α-MoSi<sub>2</sub> (No. 139) / r²SCAN+rVV10 / V/N: 13 Å³/atom; vs observed: volume = 13.42 Å³/atom (diffraction)
cubic YSc<sub>3</sub>O<sub>6</sub> (No. 206) / r2SCAN meta-GGA / V/N: 13 Å³/atom
orthorhombic CClF<sub>3</sub> (No. 36) / HSE06+D3 / V/N: 18 Å³/atom
orthorhombic Ca<sub>2</sub>Ni<sub>7</sub>P<sub>4</sub> (No. 31) / r2SCAN meta-GGA / V/N: 13 Å³/atom; vs observed: volume = 13.61 Å³/atom (diffraction)
rhombohedral Bi<sub>2</sub>Se<sub>2</sub>S (No. 166) / r²SCAN+D4 / V/N: 28 Å³/atom
orthorhombic Li<sub>2</sub>ZnSiO<sub>4</sub> (No. 31) / r²SCAN+U / V/N: 10 Å³/atom
La4Cu3Bi8 (P-42m) / r2SCAN meta-GGA / V/N: 28 Å³/atom
orthorhombic Nd<sub>3</sub>GaTe<sub>2</sub> (No. 71) / HSE06 hybrid DFT / V/N: 31 Å³/atom
Al4Sb3As (P-43m) / r²SCAN+rVV10 / V/N: 27 Å³/atom
hexagonal YSiB (No. 187) / r2SCAN meta-GGA / V/N: 15 Å³/atom
orthorhombic AgInS<sub>2</sub> (No. 33) / r²SCAN+rVV10 / V/N: 24 Å³/atom; vs observed: volume = 24.22 Å³/atom (diffraction)
rhombohedral Ca<sub>3</sub>Al<sub>2</sub>O<sub>6</sub> (No. 166) / r²SCAN+rVV10 / V/N: 14 Å³/atom; vs observed: Ca3Al2O6 (Pm-3m): volume = 13.43 Å³/atom (diffraction)
BaMgO2 (P3121) / HSEsol / V/N: 16 Å³/atom
cerussite (PbCO<sub>3</sub>) / HSE06+D3 / V/N: 13 Å³/atom; vs observed: volume = 13.54 Å³/atom (diffraction)
triclinic Ca<sub>6</sub>MnAl(BO<sub>3</sub>)<sub>6</sub> (No. 2) / r²SCAN+U / V/N: 10 Å³/atom
orthorhombic BaZn<sub>2</sub>O<sub>3</sub> (No. 36) / DFT (PBEsol) / V/N: 15 Å³/atom
Ba7SiN6 (Pbcn) / r2SCAN meta-GGA / V/N: 22 Å³/atom
Ba3Ge2B6O16 (P-1) / r²SCAN+rVV10 / V/N: 12 Å³/atom; vs observed: volume = 11.74 Å³/atom (293 K, diffraction)
monoclinic SrAl<sub>4</sub>O<sub>7</sub> (No. 15) / r²SCAN0 / V/N: 13 Å³/atom; vs observed: volume = 13.03 Å³/atom (diffraction)
LiWP2O7 (C2) / r²SCAN+U / V/N: 11 Å³/atom
monoclinic Ag<sub>2</sub>HgSiTe<sub>2</sub>Se<sub>2</sub> (No. 5) / HSE06 hybrid DFT / V/N: 29 Å³/atom
rhombohedral ordered Hg<sub>0.5</sub>Zn<sub>0.5</sub>Te<sub>0.5</sub>S<sub>0.5</sub> (No. 160) / r2SCAN meta-GGA / V/N: 27 Å³/atom
triclinic Fe<sub>3</sub>Al<sub>2</sub>Si<sub>3</sub> (No. 2) / r2SCAN meta-GGA / V/N: 12 Å³/atom; vs observed: volume = 12.54 Å³/atom (293 K, diffraction)
tetragonal ordered Ba<sub>0.5</sub>Sr<sub>0.5</sub>MoO<sub>3</sub> (No. 123) / r2SCAN meta-GGA / V/N: 13 Å³/atom
cubic ZnS / r2SCAN meta-GGA / V/N: 20 Å³/atom; vs observed: volume = 19.09 Å³/atom (diffraction)
monoclinic InSbO<sub>4</sub> (No. 14) / r2SCAN meta-GGA / V/N: 12 Å³/atom
orthorhombic Mn<sub>2</sub>Co<sub>3</sub>Al (No. 65) / r2SCAN meta-GGA / V/N: 11 Å³/atom
tetragonal ZrVO<sub>4</sub> (No. 88) / r²SCAN+U / V/N: 11 Å³/atom
cubic Y<sub>3</sub>Se<sub>3</sub>S (No. 214) / r2SCAN meta-GGA / V/N: 26 Å³/atom
monoclinic Ta<sub>5</sub>NbC<sub>6</sub> (No. 12) / r2SCAN meta-GGA / V/N: 11 Å³/atom
orthorhombic TaB (No. 63) / r2SCAN meta-GGA / V/N: 11 Å³/atom; vs observed: volume = 11.21 Å³/atom (diffraction)
trigonal CaZn<sub>2</sub>F<sub>6</sub> (No. 162) / r2SCAN meta-GGA / V/N: 13 Å³/atom